First-principles data

orthorhombic ScMo2AlIn3 in Fmm2, #42; PET-OMat-S (machine-learned potential); volume 19.5 Å³/atom
orthorhombic Ti3SiGe in Cmcm, #63; HSE; volume 16.3 Å³/atom
tetragonal Fe6CoSi in P4/mmm, #123, (110) in-plane biaxial strain of +1.5%; SevenNet-0 (machine-learned potential); volume 11.4 Å³/atom
rhombohedral thallium antimony telluride (TlSbTe2) in R-3m, #166; mBEEF; volume 33.7 Å³/atom; vs measured: volume = 32.93 Å³/atom (diffraction)
rhombohedral PbCd4SSe4 in R3m, #160; r²SCAN; volume 23.6 Å³/atom
monoclinic Sc5SiSe4S in C2/m, #12, (001) in-plane biaxial strain of -1%; GGA-PBEsol; volume 20.5 Å³/atom
SrYAuS3 in P21/m; GGA-PBEsol; volume 22.7 Å³/atom
monoclinic nitrogen (N) in P21, #4, pressurized to 4 GPa; HSE06+D3(BJ); volume 14.6 Å³/atom
tetragonal FeCuAl in P4/nmm, #129, ↑↑ spin arrangement; r²SCAN; volume 12.3 Å³/atom
trigonal Co4Pt3Ni3 in P3m1, #156; PET-OMat-S (machine-learned potential); volume 12.6 Å³/atom
monoclinic tin ditelluride (SnTe2) in P21/c, #14; r²SCAN+D3(BJ); volume 37.1 Å³/atom
tetragonal CrFe2Ru in I4/mmm, #139; PET-OMat-S (machine-learned potential); volume 11.9 Å³/atom